Calculated properties

Y4PO4Cl (C2/m) by PBE -> electron effective mass 0.46 m_0
51R-SiC, (0001) plane strained biaxially by +0.5% by r2SCAN -> V/N 10.4 A^3/atom [observed: unstrained SiC (51-layer polytype, R3m): volume 10.34 Å³/atom (diffraction)]
tetragonal GeSb2Te4 (I-4m2) by r2SCAN -> V/N 31.8 A^3/atom
Föppl-structure LiO, -0.8% uniaxial deformation along [11-20] by PBEsol -> V/N 8.1 A^3/atom [observed: unstrained LiO (P63/mmc): volume 8.47 Å³/atom (diffraction)]